DFT results

SrCu2SiS4(100) surface (I-42m), film thickness 12.3 Å
functional: SG4
calculated band gap: 1.49 eV
measured: bulk SrCu2SiS4 (trigonal): band gap = 3.04 eV

ordered Y2OI0.5Br1.5 (Cm)
functional: r2SCAN+D3(BJ)
volume per atom: 26.5 A^3/atom

La2YPt4Ga3 (C222), Pb substituting for Ga (8-fold site), 1 in 9
functional: BEEF-vdW
remark: doubtful: it includes the strain energy of another functional's geometry
substitution energy: 0.44 eV

WNi3 (I4/mmm)
functional: MEAM (force field)
remark: without LO-TO splitting
highest Γ-point phonon frequency: 318 cm⁻¹

CaAg4Al6 (P-6m2), Cd substituting for Ag (9-fold site), 1 in 12
functional: HSE06 hybrid DFT
average DOS within approximately ±0.4 eV of the Fermi level: 0.246 states/eV per atom

La4Pt2AuPb (Pmm2)
functional: HSE12s
average DOS within approximately ±0.4 eV of the Fermi level: 0.657 states/eV per atom

MgRh2 (Fd-3m), Ir substituting for Rh, 1 in 16
functional: HSE06 hybrid DFT
average DOS within approximately ±0.4 eV of the Fermi level: 0.564 states/eV per atom

NbPdSi (Pnma)
functional: HSE06 hybrid DFT
average DOS within approximately ±0.4 eV of the Fermi level: 0.419 states/eV per atom

double perovskite Ca2FeMoO6
functional: DFT (PBEsol)
magnetization M: 0.40 μB/atom
measured: saturation moment per atom = 0.36 μB (B-site ordered monoclinic double perovskite, ceramic, 5 K, SQUID magnetometry)

ordered HfS1.2Te0.8 (P3m1), P at the S position (site 2 of 6), substitution level 1/18
functional: OFR2
remark: doubtful: the average over energy may be far from the value at the Fermi level itself, and can even change the other way
average DOS within approximately ±0.4 eV of the Fermi level: 0.238 states/eV per atom

Ta2Nb9(001) surface (C2/m), film thickness 12.4 Å
functional: r2SCAN meta-GGA
calculated band gap: 0.00 eV

neptunium trichloride(0001) surface (P63/m), film thickness 6.3 Å
functional: r2SCAN meta-GGA
magnetization M: 1.00 μB/atom

RbCdInIBr5 (P1)
functional: DFT (PBEsol)
bulk modulus: 12 GPa

Ba4ScBi3O12 (Im-3m), Fe at the Bi position, substitution level 1/6
functional: HSE06 hybrid DFT
net spin magnetisation per cell: 5 μ_B
maximum local spin moment: 4.139 μ_B

Ti2Ag3(100) surface (P4/nmm), film thickness 10.0 Å
functional: r2SCAN meta-GGA
calculated band gap: 0.00 eV

BaPdZnAl(11-20) surface (R3m), film thickness 10.9 Å
functional: DFT (PBEsol)
E_vac − EF: 2.99 eV